Simulation summary

Ti₅NbC₃ [No. 12], ISPIN = 1 / r2SCAN / shear modulus 79.4 GPa / Young's modulus E 204 GPa
MgIr₂B₂ [No. 70] / r2SCAN / shear modulus 56 GPa / Young's modulus E 152 GPa
YNi₃ZnAl [No. 189] / r2SCAN / shear modulus 66 GPa / Young's modulus E 169 GPa
LiRhGe [No. 129] / r2SCAN / shear modulus 32 GPa / Young's modulus E 81 GPa
Ca₃Bi₂Te₆ [No. 166] / r²SCAN+rVV10 / shear modulus 21 GPa / Young's modulus E 53 GPa
B1 lithium chloride / r2SCAN / shear modulus 24 GPa / Young's modulus E 58 GPa; vs observed: shear modulus = 20.04 GPa (rock salt, 300 K, Hill average of single-crystal constants, ultrasonic pulse), Young's modulus = 47.97 GPa (NaCl structure, polycrystal, 298 K, Voigt-Reuss-Hill average of single-crystal constants, from single-crystal elastic constants)
InGaAl2O6 [Cm] / r²SCAN+rVV10 / shear modulus 79 GPa / Young's modulus E 206 GPa
Ba₃Ag₄Sn₄ [No. 71] / r²SCAN+rVV10 / shear modulus 20 GPa / Young's modulus E 53 GPa
Hf₂Te₃ [No. 148] / r2SCAN / shear modulus 38 GPa / Young's modulus E 94 GPa
La₂Sc₂O [No. 123] / r²SCAN+rVV10 / shear modulus 47 GPa / Young's modulus E 113 GPa
Pd₂AuSn₂ [No. 156] / r2SCAN / shear modulus 17 GPa / Young's modulus E 50 GPa
Sc4CP2 [Pbam] / r2SCAN / shear modulus 67 GPa / Young's modulus E 165 GPa
C₆Te₂F₁₂ [No. 14] / r2SCAN / shear modulus 4 GPa / Young's modulus E 9 GPa
Cu₇Ag₂ [No. 139] / r2SCAN / shear modulus 27 GPa / Young's modulus E 75 GPa
Nb [Im-3m] / r2SCAN / shear modulus 24 GPa / Young's modulus E 70 GPa; vs observed: shear modulus = 38 GPa (bcc), Young's modulus = 104.9 GPa (bcc, polycrystal, 298 K)
Zr6PtSb2 [P-62m] / r2SCAN / shear modulus 65 GPa / Young's modulus E 166 GPa
Sc5Ru3 [P63/mcm] / r2SCAN / shear modulus 39 GPa / Young's modulus E 104 GPa
ScPtP [No. 62] / r2SCAN / shear modulus 69 GPa / Young's modulus E 179 GPa
La4Bi2Te [P4/mmm] / r²SCAN+rVV10 / shear modulus 24 GPa / Young's modulus E 63 GPa
RbCrUO6 [P21/c] / r²SCAN+U / shear modulus 21 GPa / Young's modulus E 53 GPa
Mg4VO5 [C2/m] / r²SCAN+U+rVV10 / shear modulus 132 GPa / Young's modulus E 316 GPa
calcium copper oxychloride [No. 139] / r²SCAN+rVV10 / shear modulus 42 GPa / Young's modulus E 106 GPa
CaPb15Se16 [Im-3m] / r²SCAN+rVV10 / shear modulus 30 GPa / Young's modulus E 77 GPa
Sc₂V₃O₈ [No. 12] / r2SCAN / shear modulus 64 GPa / Young's modulus E 168 GPa
La₂WO₄(TeO₃)₂ [No. 15] / r²SCAN+rVV10 / shear modulus 42 GPa / Young's modulus E 110 GPa
zincblende zinc(II) sulfide / r²SCAN+rVV10 / shear modulus 35 GPa / Young's modulus E 93 GPa; vs observed: shear modulus = 33 GPa (cubic, 293 K, polycrystal average from single-crystal data), Young's modulus = 87.6 GPa
SmGaTe₂ [No. 166] / r²SCAN+rVV10 / shear modulus 25 GPa / Young's modulus E 61 GPa
Sc₃Ni₂Ir [No. 164] / r²SCAN+rVV10 / shear modulus 56 GPa / Young's modulus E 147 GPa
Mo4Cr3 [I4/mmm] / r2SCAN / shear modulus 114 GPa / Young's modulus E 283 GPa
ZrNi₂Ge₃ [No. 139] / r2SCAN / shear modulus 77 GPa / Young's modulus E 195 GPa
Li4FeNbW2O12 [P1] / r²SCAN+U / shear modulus 76 GPa / Young's modulus E 188 GPa
Li₂NiO₃ [No. 12] / r²SCAN+U / shear modulus 92 GPa / Young's modulus E 224 GPa